crystal & space group & system & method & remark & result & experiment \\
\hline
orthorhombic Mg3NiO4 & Cmmm & - & OFR2 & - & cell volume per atom 9.1 Å^3/atom & - \\
tetragonal Ta4Pt5Zn & P4/mmm & - & vdW-DF2 & - & N(E) within ~0.4 eV of E_F 0.522 states/eV per atom & - \\
Pb3Mn3P2TeO14 & P321 & neutral Pb vacancy, 46-atom cell & HSE06 hybrid DFT & not the ground state & computed widest gap in the density of states around E_F 2.437 eV; computed gap between the highest occupied and lowest unoccupied levels 2.437 eV; M_tot per cell 28 μB; maximum local spin moment 4.302 μB & - \\
MgLa2Ga2 & - & (100) film, about 8 Å thick (on the ordered crystal's own axes), with Si for the outermost Ga & DFT-LDA & - & work function φ 2.78 eV & - \\
monoclinic ScCu4In3O8 & P2/m & neutral copper-site vacancy (VCu) (site 2 of 2), 32-atom host supercell & revPBE0 & - & computed widest gap in the density of states around E_F 1.633 eV; computed gap between the highest occupied and lowest unoccupied levels 0.000 eV; M_tot per cell 1 μB; maximum local spin moment 0.425 μB & - \\
beta-magnesium molybdate & - & tin-for-molybdenum substitution (SnMo) (site 2 of 2), 1/4 substitution & GW (G0W0 from r2SCAN) & - & computed widest gap in the density of states around E_F 2.513 eV; computed gap between the highest occupied and lowest unoccupied levels 2.263 eV & undoped MgMoO4 (C2/m): band gap = 4.97 eV (single crystal, optical absorption edge) \\
6R-tantalum disulfide & - & lutetium-for-tantalum substitution (LuTa) (site 1 of 2), 1/8 substitution & rVV10 & - & N(E) within ~0.4 eV of E_F 0.474 states/eV per atom & - \\
monoclinic CsTiTe2 & C2/c & neutral titanium-site vacancy (VTi), 32-atom host supercell & CAM-B3LYP & - & computed widest gap in the density of states around E_F 4.099 eV; computed gap between the highest occupied and lowest unoccupied levels 4.099 eV; M_tot per cell 4 μB; maximum local spin moment 0.989 μB & - \\
monoclinic BaSrCaPbSe4 & P2/m & - & mBJ & - & computed VBM–CBM gap 2.73 eV & - \\
monoclinic RuRh2Co2Al5 & Cm & - & rVV10 & - & N(E) within ~0.4 eV of E_F 0.243 states/eV per atom & - \\
Ba3MoO6 & P21/c & Cs substituting for Ba (6-fold site), 1 in 12 & vdW-DF & - & M_tot per cell 1 μB; maximum local spin moment 0.345 μB & - \\
orthorhombic copper germanium sulfide & Cmc21 & - & DD-r2SCANH & - & computed widest gap in the density of states around E_F 1.336 eV; computed gap between the highest occupied and lowest unoccupied levels 1.336 eV & Cu2GeS3 (Cc): band gap = 1.59 eV (exciton photoluminescence) \\
tetragonal V8Mo & I4/mmm & (1 0 0) slab, film thickness 8.9 Å & r2SCAN meta-GGA & - & average nearest-neighbor distance ⟨d_NN⟩ 2.514 angstrom; film thickness measured between the outermost atomic centers 7.165 angstrom; min. internuclear distance 2.455 angstrom & - \\
Zr2TiZn3 & - & film, in (101) orientation,, ~12 Å slab cut parallel to {310} of the cubic parent structure, with Cu occupying the outermost Zn sites & r2SCAN meta-GGA & doubtful: the cells may be in different spin or electronic states, so their differences needn't come from the stated change & work function φ 3.93 eV & - \\
monoclinic Hf3Se4Te2 & C2/m & neutral hafnium-site vacancy (VHf) (next to 6 Se), 27-atom supercell, referenced to the pure elements & rVV10 & - & E_f 5.41 eV & - \\
monoclinic ordered In0.5Al0.5P0.25Sb0.75 & Pm & tin-for-antimony substitution (SnSb) (site 1 of 3), 1/12 substitution & optB86b-vdW & doubtful: it includes the strain energy of another functional's geometry & substitutional energy 0.56 eV & - \\
orthorhombic ordered In0.6Al0.4P0.4As0.6 & Imm2 & neutral native arsenic interstitial (As(i)), 30-atom supercell, referenced to the pure elements & WC & doubtful: it includes the strain energy of another functional's geometry & E_f 2.83 eV & - \\
orthorhombic CuBiSF2 & Cmcm & (1 1 0) slab, film thickness 3.7 Å & HISS+SOC & - & ionization potential 7.03 eV & - \\
rhombohedral Mg5Ta3N8 & R-3m & neutral nitrogen-site vacancy (VN) (next to 3 Mg and 3 Ta), 32-atom host supercell & HISS & - & N(E) within ~0.4 eV of E_F 0.149 states/eV per atom & - \\
tetragonal ordered Zr0.5Ti0.5PtPd2 & P4/mmm & - & MS-B86bl & doubtful: it includes the strain energy of another functional's geometry & mixing enthalpy with respect to P4/mmm ZrPtPd2 and P4/mmm TiPtPd2 6.434 meV atom⁻¹ & - \\
monoclinic ordered Rb0.2K0.8F & C2/m & (1 1 0) slab, film thickness 10.8 Å & r2SCAN+D4 & - & surface energy γ 0.56 J/m^2 & - \\
monoclinic Ga6AlP2As5 & Cm & zinc-for-gallium substitution (ZnGa) (site 6 of 6), 1/12 substitution & r2SCAN+D3(BJ) & - & substitutional energy 0.95 eV & - \\
Ag2AuVS4 & I-42m & (100) surface, 11.1 Å film & HSE06 hybrid DFT & - & electron affinity 5.28 eV & - \\
cubic HfAuCuZn & F-43m & - & OFR2 & doubtful: it includes the strain energy of another functional's geometry & E_f -0.32 eV per atom & - \\